Simulation summary

Formula	Symmetry	Case	Theory	Remark	Result	lab value
BiSb4Te7	P-3m1	-	DFT-r2SCAN	-	current spin polarisation (positive for majority spin) 0.00 %; lowest plasma frequency ωp along any direction 2.38 eV; free-carrier plasma frequency along the direction where it is highest 3.56 eV; resistivity × mean free path (ρλ) 27.9 10⁻¹⁶ Ω m²; product of bulk resistivity and mean free path along the most favourable axis 23.8 10⁻¹⁶ Ω m²; ρ × λ (worst-case axis) 43.0 10⁻¹⁶ Ω m²	-
Ag2SnSeS2	No. 9	-	DFT-r2SCAN	-	cell volume per atom 26 Å³/atom	-
Cu2ZrSeS2	C2/m	-	DFT-r2SCAN	-	calculated Eg (direct) 0.94 eV	-
BaPtGa	No. 198	-	linear response in r²SCAN	-	λep 0.56	-
Ba4UN4	No. 5	-	DFT-r2SCAN	-	cell volume per atom 25 Å³/atom	-
BaCu2O3	No. 65	-	r²SCAN+U	-	largest atom-resolved magnetic moment 0.57 Bohr magnetons; magnetization 0.00 T; ferromagnetic stabilization energy relative to the lowest competing magnetic order -164 meV per magnetic atom	-
Al2Si2O7	No. 15	gap: G0W0, wavelength: 308, thickness: 500	r²SCAN with independent particles and G0W0's gap, where absorption reaches 1 per μm	0.41 eV above the gap	optical absorption edge taken at α = 1 μm⁻¹ 9.26 eV	-
AgZn2InS4	I-4	temperature: 300	Boltzmann equation in r²SCAN	-	BTE-calculated mean phonon thermal conductivity κph at 300 K using the r²SCAN functional 3.91 W/m-K; lattice thermal conductivity along the least conductive direction at 300 K (r2SCAN) 3.29 W/m-K; κph anisotropy ratio (max/min, 300 K, r2SCAN-BTE) 1.28; r2SCAN Boltzmann-equation mean phonon linewidth relative to frequency at 300 K 1.52 %; Wigner coherence term as a fraction of the total lattice thermal conductivity at 300 K (r2SCAN, Boltzmann transport) 2.34 %	-
AgZnInSe3(1 0 6) surface	No. 122	-	r²SCAN+rVV10	-	surface formation energy 0.5 J/m2	-
Hf2Se3S3	No. 6	-	r²SCAN+rVV10	-	enthalpy of formation -1.2 eV atom⁻¹	-
alpha-sodium metavanadate	-	-	DFT-HSE06	-	calculated Eg (direct) 4.88 eV	band gap 3.1 eV (powder, 295 K, diffuse reflectance)
LaNiI	No. 164	-	r²SCAN+rVV10	-	cell volume per atom 29 Å³/atom	-